First-principles data

Cu2CdSiSe4 [Pmn21] by GGA-PBEsol → net magnetic moment 0.00 μB per atom
Ti5VC3 [C2/m] by r²SCAN (remark: the magnetic order is undecided) → net magnetic moment 0.03 μB per atom
Sc₂Fe₃Al [P6₃/mmc, no. 194], (10-11) facet by r²SCAN → work function 3.30 eV
Y₂ScN₃ [P-3m1, no. 164], (10-12) facet by r²SCAN → semilocal electron affinity 2.99 eV, semilocal ionisation energy 3.43 eV
CaNiSi₂O₆ clinopyroxene, ion: Li, by: interstitial, directions: 1 by r2SCAN (on a learned potential's structures, which DFT didn't relax again where its forces were small, with any size correction from that potential's own relaxations) → migration barrier for interstitial Li along the easiest path 0.58 eV
Ba₄Mg(CN₂)₄F₂ [P2₁/c, no. 14] by an estimate of Ce³⁺'s light (PBEsol ΔSCF and a learned potential's force constants) → estimated Stokes shift of Ce³⁺ 0.42 eV, estimated width of each of Ce³⁺'s two emission bands at 300 K 262 meV
Co₂₈Al₁₄Si₂₈S [P3, no. 143], no spin by r²SCAN → formation energy -0.41 eV per atom
Zr₅Al₃C [P6₃/mcm, no. 193], (11-22) facet by r²SCAN → surface energy 1.85 J/m²